Computed values

1. LiMgFeO3 [C2], neutral Fe vacancy, 36-atom cell: r2SCAN+rVV10 computed largest spacing between adjacent energy levels near the Fermi level 0.622 eV, computed HOMO-LUMO gap 0.622 eV
2. In₂GaAs₂Sb (100) surface [I4̄m2], 6.4 Å film: DFT-HSE06 computed bandgap energy 0.54 eV
3. Rb₆Zn₃PTe₅ [P1̄], close pair: DFT-r2SCAN E_int of the pair (< 0 for attraction) -0.389 eV
4. TaSiP (100) surface [P4/nmm], 5.1 Å film: HISS computed bandgap energy 0.00 eV
5. MgZn₂O₃ [C222₁]: SOGGA computed bandgap energy 1.38 eV; vs measured: MgZn2O3 (alloy, P63mc): band gap 3.99 eV (film, optical transmission)
6. LaFAt₂ [R3m], Cl(At) center (site 1 of 2), 1 in 14: r2SCAN+D3(BJ) substitutional energy -1.27 eV
7. La₂PtAl₆Si₄ [R3̄m], Sn(Si) center (site 1 of 2), 1 in 16: MS1 (remark: doubtful: it includes the strain energy of another functional's geometry) substitutional energy 0.49 eV
8. Sr₂NH [P3̄m1]: DFT-PBEsol average volume per atom 19.0 Å³/atom
9. Pd₂Ni₁₂Ge₇ [P6̄], V(Ge)⁰ center (site 1 of 3), 42-atom cell: vdW-DF3-opt2 near-Fermi-level density of states (DOS, window half-width ≈ 0.4 eV) 0.589 states/eV per atom
10. KSbF6 [Fm-3m]: PBEsol+D3(BJ) computed bandgap energy 4.81 eV
11. Nb₃Fe₇CoAl [P3m1], Al(Fe)⁰ center (next to 6 Fe), 36-atom cell, from the pure elements: r2SCAN+rVV10 (remark: not the ground state; doubtful: it includes the strain energy of another functional's geometry) E_form -0.90 eV
12. MgPb₄Se₅ [C2/m]: HISS+SOC computed smallest valence-to-conduction band gap at the same k-point 0.940 eV
13. Sr₆PtNi [P3̄1c], Pd(Pt) center, 1 in 4: PET-OMAD-S (machine-learned potential) substitutional energy 0.65 eV
14. TiPd₂ [I4/mmm], Au(Pd) center, 1 in 18: DFT-r2SCAN lattice parameter a 3.266 Å, unit-cell edge length c 8.647 Å, doped-site bond distance d_avg, averaged over the 14 nearest neighbours 2.919 Å, ΔV/V (per-atom volumes) 0.586 %
15. Al₃PAs₂ [Cmc2₁]: DFT-PBEsol average volume per atom 22.1 Å³/atom
16. Hf₂IrSi₂ (100) surface [Immm], 3.8 Å film: DFT-PBEsol near-Fermi-level density of states (DOS, window half-width ≈ 0.2 eV) 0.966 states/eV per atom